DFT results

Compound  Space group  System  lab value  Theory  Remark  Result
ZnSiN2 (zinc silicon nitride)  No. 156  under 4.5 GPa  -  DFT-LDA  -  me* 0.27 m₀
Al4PN3  R3m  -  -  LAK  -  average DOS within approximately ±0.2 eV of the Fermi level 0.078 states/eV per atom
CdCl2-type cadmium bromide  -  under 1 GPa  -  PBE+D3(BJ)  -  volume change -4.401 %
Ta2NbB6  No. 166  -  -  GGA-PBE  -  VRH shear modulus G 206.3 GPa; Hill Young's modulus EH 503.5 GPa; highest zone-center phonon frequency of the computed cell 799.2 1/cm; E_mix (ref. TaB2 and NbB2, both P6/mmm) -3.735 meV/atom; Voigt-Reuss-Hill Poisson ratio ν_VRH 0.220; polycrystalline longitudinal elastic wave velocity vl 7.439 km s⁻¹
BN (boron nitride)  No. 216  (110) biaxial strain, ε = +2%  -  GGA-PBE  -  directionally averaged hole effective mass (harmonic mean) 0.539 m₀
AuAg2Pd  No. 187  -  -  GGA-PBEsol  -  ρ 13.32 g cm⁻³; average nearest-neighbor distance ⟨dNN⟩ 2.810 Å; a 2.833 Å; lattice constant c 9.311 Å; ⟨d⟩ from the Pd site to its 12 NNs 2.817 Å
cubic gallium antimonide  -  uniaxial strain ∥ [111]: +0.75%  unstrained GaSb (F-43m): transverse speed of sound = 2.52 km/s; unstrained GaSb (zincblende, F-43m): Debye temperature = 274 K (200 K, calorimetric)  GGA-PBEsol  -  aggregate shear-wave velocity VS 2.354 km s⁻¹; Debye temperature (elastic) 254.4 K
ScAlN2  P4/nmm  -  -  r²SCAN  -  atomic volume 10 Å³ per atom
MoNiAl2  No. 225  -  -  DFT-LDA  -  average DOS within approximately ±0.2 eV of the Fermi level 0.832 states/eV per atom; average Fermi velocity 3.845 10⁵ m/s
TaGa3  I4/mmm  -  -  WC  doubtful  average Fermi velocity 3.744 10⁵ m/s
GaAlSb2  No. 115  (001) biaxial strain, ε = +0.75%  -  DFT-LDA  -  E(ε) − E(0) 0.887 meV/atom; average in-plane stress (tensile positive) 0.666 GPa
ZrPtGe  No. 216  -  ZrPtGe (Pnma): volume = 16.91 Å³/atom (295 K, diffraction)  MACE-MPA-0 (machine-learned potential)  -  atomic volume 20 Å³ per atom
Al2PSb  No. 115  uniaxial strain ∥ [110]: +1.2%  -  PET-OMat-S+D3(BJ) (machine-learned potential)  -  atomic volume 24 Å³ per atom
body-centered cubic molybdenum  -  (001) biaxial strain, ε = +0.8%  unstrained Mo (Im-3m): resistivity = 5.2 μΩ cm (293 K); unstrained Mo (bcc, Im-3m): resistivity = 5.4 μΩ cm (293 K), electron–phonon coupling constant = 0.41  r²SCAN  -  phonon contribution to the basal-plane electrical resistivity at room temperature 5.681 uOhm cm; 300 K lattice-scattering resistivity along c 5.615 uOhm cm; λep 0.428; electronic MFP λe (T = 300 K) 12.83 nm
YPtP  No. 216  -  -  PBE0  -  calculated bandgap 0.9 eV
LiScAl6  No. 225  -  -  optB88-vdW  -  average DOS within approximately ±0.4 eV of the Fermi level 0.348 states/eV per atom; highest zone-center phonon frequency of the computed cell 351.1 1/cm; E_mix (ref. ScAl3 and LiAl3, both Pm-3m) 6.535 meV/atom
Ga2AlAs3  No. 156  -  -  GFN1-xTB (tight binding)  -  atomic volume 23 Å³ per atom
Pd  Fm-3m  at 5 GPa  -  r²SCAN  -  λep 0.371; electronic MFP λe (T = 300 K) 8.418 nm
HfTi2C3  No. 139  -  -  GGA-PBEsol  -  enthalpy of formation -0.9 eV atom⁻¹
rutile tin dioxide  -  (001)-plane biaxial strain: +4.5%, cell clamped out of plane  SnO2 (P42/mnm): band gap = 3.6 eV (n-type)  PBE+D3(BJ)  -  calculated bandgap 0.2 eV
α-titanium  -  (0001) biaxial strain, ε = -3.6%  unstrained Ti (P63/mmc): plasma energy = 2.52 eV (Drude fit by eye to infrared optical constants)  r²SCAN  -  average DOS within approximately ±0.2 eV of the Fermi level 0.894 states/eV per atom; orientationally averaged unscreened plasma frequency 3.725 eV; free-carrier plasma energy in the ab plane 3.545 eV; ħω_p,c 4.062 eV; direction-averaged ρλ 12.89 10⁻¹⁶ Ω m²; resistivity–mean free path product in the basal plane 14.74 10⁻¹⁶ Ω m²
fcc lead  -  -  -  SCAN  doubtful  average DOS within approximately ±0.4 eV of the Fermi level 0.535 states/eV per atom
BP (boron phosphide)  No. 187  -  BP (zincblende, F-43m): band gap = 2.1 eV (300 K)  HSE03  -  calculated bandgap 0.0 eV
Sr2ZnN2  No. 139  (001) biaxial strain, ε = +2.25%  unstrained Sr2ZnN2 (I4/mmm): volume = 19.24 Å³/atom (diffraction)  vdW-DF-C09  -  atomic volume 19 Å³ per atom